Compound	Symmetry	Theory	Volume [Å³ per atom]	observed
SiI3 (hexaiododisilane)	No. 148	r2SCAN+rVV10	41	volume 40.90 Å³/atom (173 K, diffraction)
BaZnF4 (barium zinc fluoride)	No. 88	r2SCAN	17	BaZnF4 (Cmc21): volume 14.93 Å³/atom (290 K, diffraction)
CsAgHg2Cl6	C2/c	r2SCAN+rVV10	30	-
PtCu6Zn2	C2/m	r2SCAN	12	-
MnFe4Ir15	No. 123	r2SCAN	14	-
KInSi2O6	No. 15	r2SCAN	12	-
Mo2IrB2	No. 58	r2SCAN	11	volume 11.20 Å³/atom (diffraction)
Li2SnBr6	No. 148	r2SCAN+rVV10	27	-
MgZr2Cu	No. 99	r2SCAN	20	-
Y4MgAg2Au	No. 166	r2SCAN	24	-
C15H13ClO4	No. 2	r2SCAN+rVV10	9	-
MoIr7	No. 225	r2SCAN	14	-
Sr2ZnGa4Ge3	P-4m2	r2SCAN	21	-
LaY2Mg	Immm	r2SCAN	32	-
V6GaAl	No. 200	r2SCAN	14	-
Y3Fe6CoNi2	R-3m	r2SCAN	15	-